r²SCAN predicts that orthorhombic Hf2Ti3N5 [No. 71] (+1.6% (001) biaxial strain) has a lattice constant a of 3.139 Å, a lattice constant b of 4.442 Å, a lattice constant c of 15.26 Å, a density of 8.909 g/cm³, a mean distance to the nearest neighbour of 2.164 Å and a shortest distance from Hf to its first shell of neighbours of 2.179 Å.
HSE03 gives orthorhombic LiMnSnO4 [No. 26] (magnetic ordering: ferromagnetic) a largest spin moment on one atom of 3.774 μB.
GW (G0W0 from PBE) gives monoclinic AuScCl4 [No. 12] (pressure: 6 GPa) a calculated smallest direct gap of 2.711 eV.
PET-MAD-S 1.6 (machine-learned potential) predicts that orthorhombic STO [No. 38] (-0.8% [100] uniaxial strain) has a volume of 12 Å³/atom. As measured, unstrained SrTiO3 (Pm-3m) has a volume of 11.91 Å³/atom (diffraction).
r²SCAN predicts that orthorhombic W5MoN6 [No. 44] (+1.5% (001) biaxial strain) has a longest distance from Mo to its first shell of neighbours of 2.577 Å and a strain normal to the (001) plane of -0.871 %.
r²SCAN gives Si5GeN8 [Cc] a volume of 11 Å³/atom.
SevenNet-0 (machine-learned potential) predicts that tetragonal ZnZr2 [No. 139] has a lowest optical phonon at the zone centre (negative if imaginary) of 123.6 cm⁻¹.
GGA-PBEsol gives a sheet of SbInSe2Te (remark: doubtful) an electron affinity of 5.0 eV.